r2SCAN+U predicts that Li3FePtO5 (C2/m, no. 12) has a largest atomic moment of 3.98 μB, a magnetisation of 0.00 T and a lead of parallel spins over the best other order of -1 meV per magnetic atom. When In2Te3 (F-43m) is measured, the smallest direct gap is 1.14 eV (298 K). HSE06 predicts that diindium tritelluride (Pnnm, no. 58) has a calculated least direct gap of 1.13 eV. r2SCAN+rVV10 gives AlB3O6 (P-31m) a bulk modulus of 119 GPa. When Ba2BiSbO6 (C2/m) is measured, the volume is 15.54 Å³/atom (diffraction). PBE gives Ba2BiSbO6 (C2/m) a volume of 16 Å³ per atom. r²SCAN predicts that Eu2RhPd (Amm2, no. 38) has a magnetic moment of 0.0 μB per atom. r²SCAN gives Ta3Co2SiC (Fd-3m, no. 227) a volume of 13 Å³ per atom. r2SCAN+rVV10 gives Fr2IBr5 (C2/m) a density of 5.25 g/cm³ and an energy above competing phases of -2 meV/atom. PBE gives Lu3GeN (Pm-3m, no. 221) a magnetic moment of 0.0 μB per atom.